Computed values

1. intermetallic Ni₅Co₃Al₈ (space group #47): SevenNet-l3i5 (machine-learned potential) Hill shear modulus 52.68 GPa, Young's modulus E in the Hill approximation 142.8 GPa, Poisson's ratio (Voigt–Reuss–Hill average) 0.355, longitudinal acoustic velocity (polycrystalline average) 6.278 km s⁻¹, transverse acoustic velocity vT in polycrystalline form 2.974 km s⁻¹, θD^el 435.7 K
2. As1 P1 Si1 Zn1 (space group #160): PET-MAD-S 1.6 (machine-learned potential) Hill shear modulus 38.85 GPa, Young's modulus E in the Hill approximation 98.77 GPa, C11 126.1 GPa, C12 53.61 GPa, C13 34.93 GPa, C33 147.9 GPa
3. intermetallic FePd₉ (space group #187): PET-OMat-S (machine-learned potential) Hill shear modulus 40.40 GPa, Young's modulus E in the Hill approximation 111.7 GPa, C11 217.5 GPa, C12 140.6 GPa, C13 111.0 GPa, C33 256.5 GPa
4. In1 Sb1 Se1 Te2 (space group #11): PET-OMAD-S+D3(BJ) (machine-learned potential) Hill shear modulus 19.89 GPa, Young's modulus E in the Hill approximation 52.45 GPa, Poisson's ratio (Voigt–Reuss–Hill average) 0.318, longitudinal acoustic velocity (polycrystalline average) 3.277 km s⁻¹, transverse acoustic velocity vT in polycrystalline form 1.692 km s⁻¹, θD^el 187.4 K
5. lead selenide PbSe (space group #139): LDA Hill shear modulus 32.98 GPa, Young's modulus E in the Hill approximation 83.65 GPa, Poisson's ratio (Voigt–Reuss–Hill average) 0.268; vs measured: PbSe (Fm-3m): Young's modulus 65.2 GPa (300 K, from measured sound speeds, ultrasonic pulse-echo), Poisson's ratio 0.27 (polycrystal, PECS sintered); PbSe (rock salt, Fm-3m): shear modulus 25.3 GPa (ultrasonic sound velocity)
6. intermetallic CoCuAl₂ (space group #160): EAM (force field) (remark: doubtful: it relaxed to a cell whose proportions differ from the given one's by over 8%) Hill shear modulus 34.79 GPa, Young's modulus E in the Hill approximation 92.20 GPa, C11 138.1 GPa, C12 63.05 GPa, C13 57.94 GPa, C33 158.3 GPa
7. InAlO3 (space group R3): MACE-MPA-0 (machine-learned potential) Hill shear modulus 75.17 GPa, Young's modulus E in the Hill approximation 191.2 GPa, C11 309.0 GPa, C12 115.2 GPa, C13 60.33 GPa, C33 208.2 GPa
8. calcium titanium manganese oxide Ca₂TiMnO₆ (space group #123): PET-OMat-S (machine-learned potential) (remark: not the ground state) Hill shear modulus 99.24 GPa, Young's modulus E in the Hill approximation 245.8 GPa, C11 298.7 GPa, C12 81.39 GPa, C13 83.36 GPa, C33 314.8 GPa
9. parascandolaite (KMgF₃): PBE Hill shear modulus 43.16 GPa, Young's modulus E in the Hill approximation 106.5 GPa, C11 122.8 GPa, C12 38.71 GPa, C44 43.92 GPa, Poisson's ratio (Voigt–Reuss–Hill average) 0.234; vs measured: shear modulus 48.8 GPa, C11 138 GPa, C12 44.1 GPa (298 K, ultrasonic pulse superposition), C44 50 GPa (298 K, ultrasonic pulse superposition), Poisson's ratio 0.234 (perovskite, single crystal, 298 K, Hill average of single-crystal constants, ultrasonic pulse)
10. Ag2TaNbO6 (space group R-3): MACE-MPA-0 (machine-learned potential) Hill shear modulus 69.80 GPa, Young's modulus E in the Hill approximation 183.4 GPa, C11 267.0 GPa, C12 100.1 GPa, C13 123.4 GPa, C33 250.1 GPa
11. scandium lanthanum oxide Sc₃LaO₆ (space group #146): MACE-MPA-0 (machine-learned potential) Hill shear modulus 65.40 GPa, Young's modulus E in the Hill approximation 169.1 GPa, C11 266.7 GPa, C12 125.0 GPa, C13 80.98 GPa, C33 167.5 GPa
12. Li4Cl3Br (space group Cmmm): PET-OMAD-S (machine-learned potential) Hill shear modulus 21.45 GPa, Young's modulus E in the Hill approximation 53.13 GPa
13. lead titanium niobium oxide Pb₂TiNbO₆ (space group #123): PET-OMat-S (machine-learned potential) Hill shear modulus 74.81 GPa, Young's modulus E in the Hill approximation 196.1 GPa, C11 301.9 GPa, C12 109.5 GPa, C13 110.2 GPa, C33 291.5 GPa
14. iridium palladium nickel germanide Ir₂PdNiGe₄ (space group #6): PET-OMat-S (machine-learned potential) Hill shear modulus 59.09 GPa, Young's modulus E in the Hill approximation 156.2 GPa, Poisson's ratio (Voigt–Reuss–Hill average) 0.321, longitudinal acoustic velocity (polycrystalline average) 4.481 km s⁻¹, transverse acoustic velocity vT in polycrystalline form 2.300 km s⁻¹, θD^el 306.9 K
15. hafnium carbide HfC (space group #225), lattice parameters set to TaC values: PET-OMat-S (machine-learned potential) Hill shear modulus 232.1 GPa, Young's modulus E in the Hill approximation 575.9 GPa, C11 796.8 GPa, C12 156.1 GPa, C44 186.7 GPa, Poisson's ratio (Voigt–Reuss–Hill average) 0.240; vs measured: unstrained HfC (B1 NaCl, Fm-3m): C11 500 GPa (298 K), C12 114 GPa (298 K), C44 180 GPa (298 K); unstrained HfC (Fm-3m): shear modulus 179 GPa (ceramic, 298 K, self-bonded sintered compact); unstrained HfC (rock salt, Fm-3m): Young's modulus 424 GPa, Poisson's ratio 0.17
16. NaCl-type BaTe: PBEsol Hill shear modulus 17.83 GPa, Young's modulus E in the Hill approximation 45.15 GPa, C11 78.33 GPa, C12 9.01 GPa, C44 11.04 GPa
17. C1 Ge1 Pb2 (space group #31): PET-MAD-S 1.6 (machine-learned potential) Hill shear modulus 27.69 GPa, Young's modulus E in the Hill approximation 71.37 GPa
18. Hf1 O8 Si2 Sn1 (space group #119): MACE-MPA-0 (machine-learned potential) Hill shear modulus 90.91 GPa, Young's modulus E in the Hill approximation 237.6 GPa, C11 361.4 GPa, C12 69.29 GPa, C13 143.4 GPa, C33 444.5 GPa
19. Ge1 O4 Si1 (space group #65): PBE Hill shear modulus 154.8 GPa, Young's modulus E in the Hill approximation 379.2 GPa
20. trigonal Mg₃As₂: LDA Hill shear modulus 27.66 GPa, Young's modulus E in the Hill approximation 71.99 GPa, C11 110.0 GPa, C12 52.31 GPa, C13 31.34 GPa
21. Cu6S3SeTe2 (space group P3m1): PET-OMat-S (machine-learned potential) Hill shear modulus 11.19 GPa, Young's modulus E in the Hill approximation 31.88 GPa, C11 79.98 GPa, C12 63.89 GPa, C13 60.07 GPa, C33 110.9 GPa
22. YIn2GaO6 (space group R3): PET-MAD-S 1.6 (machine-learned potential) Hill shear modulus 67.38 GPa, Young's modulus E in the Hill approximation 178.2 GPa, C11 295.0 GPa, C12 155.2 GPa, C13 104.8 GPa, C33 218.2 GPa
23. Cu2AlGaO4 (space group P-3m1): BLYP Hill shear modulus 63.67 GPa, Young's modulus E in the Hill approximation 166.7 GPa, C11 227.7 GPa, C12 71.50 GPa, C13 79.39 GPa
24. Sn (space group #221): PBEsol Hill shear modulus 13.48 GPa, Young's modulus E in the Hill approximation 37.37 GPa, C11 127.8 GPa, C12 18.12 GPa, C44 2.26 GPa; vs measured: Sn (I41/amd): Young's modulus 50 GPa; Sn (body-centred tetragonal, I41/amd): shear modulus 19 GPa